* NaLi3MnH6 [R-3m]: r2SCAN shifted to the HSE06 gap computed excess of the optical onset over the energy gap 0.09 eV, direct absorption edge (α = 10 μm⁻¹) 4.27 eV, α at 589 nm (direct transitions only) 0.00 per μm, theoretical maximum power conversion efficiency of a 0.5 μm thick solar cell from direct absorption 5.6 %
* Li2SeO4·H2O [P21, no. 4]: r²SCAN effective mass of electrons 0.72 m0
* 1T-molybdenum disulfide: r2SCAN+rVV10 occupation n_4d per Mo atom 5.1, band center ε_4d − E_F of occupied Mo states -3.88 eV, occupation n_3p per S atom 4.3, band center ε_3p − E_F of occupied S states -4.16 eV
* K3Ta2S11 [C2/c, no. 15]: HSE06 computed electronic band gap 2.60 eV [experiment: K3Ta2S11 (P21/c): band gap 2.21 eV (powder, diffuse reflectance)]
* AcH2F6 [C2/m, no. 12]: r²SCAN zz component of the Ac electric-field-gradient tensor in its principal axis system -12.5 ×10²¹ V/m², Ac quadrupolar asymmetry parameter η_Q 0.76, zz component of the H electric-field-gradient tensor in its principal axis system 1.56 ×10²¹ V/m², H quadrupolar asymmetry parameter η_Q 0.01, abs(C_Q) for H 0.108 MHz, maximum hydrogen nuclear quadrupole resonance (NQR) frequency 0.081 MHz
* NbFeRuSn [F-43m, no. 216]: r²SCAN ε_2^inter(0.5 eV) 55, ε_2^inter(0.75 eV) 31, ε_2^inter(1 eV) 21, ε_2^inter(1.25 eV) 28, ε_2^inter(1.5 eV) 24, ε_2^inter(2 eV) 24
* Ni3Cu4Zn2 [C2/m, no. 12]: r²SCAN unscreened Drude plasma frequency ħω_p 6.18 eV, energy of the lowest plasmon mode 11.04 eV, plasmonic quality factor −ε_1/ε_2 at 633 nm 0.46, solar absorptivity of the opaque material 33 %, visible transmittance T_vis at a film thickness of 10 nm 27 %, hyperbolic bandwidth 0.00 eV
* C3H12Ga2N2Se7 [P21]: r2SCAN+rVV10 shifted to the HSE06 gap long-wavelength refractive index 2.21, optical permittivity ε_opt 4.87, real refractive index (589 nm) 2.34, birefringence in the long-wavelength limit 0.296, birefringence (λ = 589 nm) 0.368, direct absorption edge (α = 1 μm⁻¹) 2.70 eV